DFT results

## SnGeSeTe (R3m)
DFT-PBEsol results
mean atomic volume: 26.2 A^3/atom

## Na6ZnSn2 (C2/m, #12)
PET-OMat-S (machine-learned potential) results
mean atomic volume: 29.0 A^3/atom
lab value: volume = 28.26 Å³/atom (293 K, diffraction)

## zinc-blende GaAs
r²SCAN+D3(BJ) results
mean atomic volume: 22.6 A^3/atom
lab value: volume = 22.59 Å³/atom (diffraction)

## rock-salt LiCl
PBE+D3(BJ) results
mean atomic volume: 16.2 A^3/atom
lab value: volume = 17.00 Å³/atom (diffraction)

## AlIn4GaN6 (Cm, #8)
PET-MAD-S 1.6 (machine-learned potential) results
mean atomic volume: 13.8 A^3/atom

## SnBiSbTe4 (R3m, #160)
DFT (LDA) results
mean atomic volume: 31.8 A^3/atom

## wurtzite CdS (P63mc)
DFT-PBE results
mean atomic volume: 26.2 A^3/atom
lab value: volume = 25.12 Å³/atom (diffraction)

## ordered Sn0.5Si0.5O2 (I41md, #109)
MACE-MPA-0 (machine-learned potential) results
mean atomic volume: 10.3 A^3/atom

## AlSc2N3 (I4/mmm, #139)
MACE-MPA-0 (machine-learned potential) results
mean atomic volume: 10.7 A^3/atom

## rhombohedral BaTiO3 (R3m, #160)
rigid-ion Morse (force field) results
remark: doubtful
mean atomic volume: 12.8 A^3/atom
lab value: volume = 12.84 Å³/atom (diffraction)

## ScTaO4 (I41md, #109)
DFT-PBEsol results
mean atomic volume: 11.8 A^3/atom

## CaAu2Cd (Fm-3m, #225)
DFT-r2SCAN results
mean atomic volume: 21.1 A^3/atom